Simulation summary

Ni3Au3Sn2 in R-3m, +2% biaxial strain in the (10-10) plane / r²SCAN / unit-cell parameter c 24.63 Å / density 12.70 g/cm^3 / ⟨d_NN⟩ 2.596 Å / minimum first-shell coordination distance d_min of Sn 2.480 Å / largest Sn–ligand distance in the first coordination shell 2.958 Å / strain along the (10-10) plane normal -2.765 %
ordered Ga0.5Al0.5 in R-3m / GGA-PBEsol (remark: doubtful: the k-mesh, or the interpolation on it, may be too coarse) / unit-cell parameter c 13.61 Å / density 4.738 g/cm^3 / ⟨d_NN⟩ 2.832 Å / minimum first-shell coordination distance d_min of Al 2.832 Å / largest Al–ligand distance in the first coordination shell 2.937 Å
SnO2 in P3121, +1% biaxial strain in the (10-10) plane / GGA-PBE / unit-cell parameter c 6.448 Å / density 4.478 g/cm^3 / ⟨d_NN⟩ 1.969 Å / minimum first-shell coordination distance d_min of O 1.968 Å / largest O–ligand distance in the first coordination shell 1.977 Å / strain along the (10-10) plane normal -1.007 %; vs experiment: unstrained SnO2 (tetragonal, P42/mnm): density = 7 g/cm³
Tl6Sb5Bi in P-4m2, -1% uniaxial strain along [100] / GGA-PBE / unit-cell parameter c 20.59 Å / density 7.120 g/cm^3 / ⟨d_NN⟩ 2.948 Å / minimum first-shell coordination distance d_min of Tl 2.939 Å / largest Tl–ligand distance in the first coordination shell 3.010 Å / mean transverse normal strain 0.337 %
kesterite-type CZTSe, +2% biaxial strain in the (100) plane / GGA-PBEsol / unit-cell parameter c 11.55 Å / density 5.652 g/cm^3 / ⟨d_NN⟩ 2.435 Å / minimum first-shell coordination distance d_min of Sn 2.598 Å / largest Sn–ligand distance in the first coordination shell 2.598 Å / strain along the (100) plane normal -2.609 %; vs experiment: unstrained Cu2ZnSnSe4 (I-4): a = 5.692, c = 11.344 Å (powder X-ray diffraction); unstrained Cu2ZnSnSe4 (tetragonal, I-4): density = 5.68 g/cm³
Mg4Zn3O7 in R-3m, -1.5% uniaxial strain along [1-100] / r²SCAN / unit-cell parameter c 51.50 Å / density 5.114 g/cm^3 / ⟨d_NN⟩ 2.090 Å / minimum first-shell coordination distance d_min of Zn 2.109 Å / largest Zn–ligand distance in the first coordination shell 2.148 Å / mean transverse normal strain 0.371 %
LaOPZn in P4/nmm, +1% biaxial strain in the (100) plane / GGA-PBE / unit-cell parameter c 9.041 Å / density 5.610 g/cm^3 / ⟨d_NN⟩ 2.432 Å / minimum first-shell coordination distance d_min of O 2.371 Å / largest O–ligand distance in the first coordination shell 2.388 Å / strain along the (100) plane normal -0.458 %; vs experiment: unstrained LaOPZn (P4/nmm): a = 4.04, c = 8.91 Å
RbAsF6 (rubidium hexafluoroarsenate) in R-3, at 6 GPa / GGA-PBE (remark: doubtful) / unit-cell parameter c 14.20 Å
delta-AuSn, -1% uniaxial strain along [11-20] / r²SCAN / unit-cell parameter c 5.606 Å / density 11.39 g/cm^3 / ⟨d_NN⟩ 2.840 Å / minimum first-shell coordination distance d_min of Au 2.803 Å / largest Au–ligand distance in the first coordination shell 2.880 Å / mean transverse normal strain 0.446 %; vs experiment: unstrained AuSn (δ, NiAs type, P63/mmc): density = 11.74 g/cm³; unstrained AuSn (δ, P63/mmc): a = 4.323, c = 5.517 Å
Li2InSb in P4/mmm, +1.6% biaxial strain in the (001) plane / GGA-PBEsol (remark: doubtful: the k-mesh, or the interpolation on it, may be too coarse) / unit-cell parameter c 6.927 Å / density 5.141 g/cm^3 / ⟨d_NN⟩ 2.964 Å / minimum first-shell coordination distance d_min of Sb 2.954 Å / largest Sb–ligand distance in the first coordination shell 2.954 Å / strain along the (001) plane normal -1.001 %
γ-titanium aluminide in P4/mmm, +2% uniaxial strain along [100] / GGA-PBEsol / unit-cell parameter c 4.004 Å / density 3.902 g/cm^3 / ⟨d_NN⟩ 2.790 Å / minimum first-shell coordination distance d_min of Al 2.790 Å / largest Al–ligand distance in the first coordination shell 2.852 Å / mean transverse normal strain -0.572 %; vs experiment: TiAl (tetragonal P4/mmm): a = 2.826, c = 4.074 Å (phase in multiphase Dy-doped Ti-Al alloy, XRD Rietveld refinement); unstrained TiAl (γ, tetragonal, P4/mmm): density = 3.84 g/cm³
L10 AuAg in P4/mmm, -3% uniaxial strain along [100] / GGA-PBE / unit-cell parameter c 4.275 Å / density 14.31 g/cm^3 / ⟨d_NN⟩ 2.822 Å / minimum first-shell coordination distance d_min of Au 2.822 Å / largest Au–ligand distance in the first coordination shell 2.951 Å / mean transverse normal strain 1.157 %
MgTaNbO6 in P-421m, +1.5% biaxial strain in the (100) plane / GGA-PBEsol / unit-cell parameter c 9.303 Å / density 6.311 g/cm^3 / ⟨d_NN⟩ 1.996 Å / minimum first-shell coordination distance d_min of Mg 2.081 Å / largest Mg–ligand distance in the first coordination shell 2.135 Å / strain along the (100) plane normal -1.695 %
Au2KO4Rb in Amm2 / GGA-PBEsol / unit-cell parameter c 12.03 Å / density 5.874 g/cm^3 / minimum first-shell coordination distance d_min of Rb 2.732 Å / largest Rb–ligand distance in the first coordination shell 2.912 Å
C2MoSi in P3m1, +3% biaxial strain in the (10-10) plane / r²SCAN / unit-cell parameter c 5.709 Å / density 5.082 g/cm^3 / ⟨d_NN⟩ 1.950 Å / minimum first-shell coordination distance d_min of Si 1.880 Å / largest Si–ligand distance in the first coordination shell 1.998 Å / strain along the (10-10) plane normal -1.876 %
ZnO (zinc oxide) in P4/mmm / rev-vdW-DF2 (remark: doubtful) / unit-cell parameter c 3.571 Å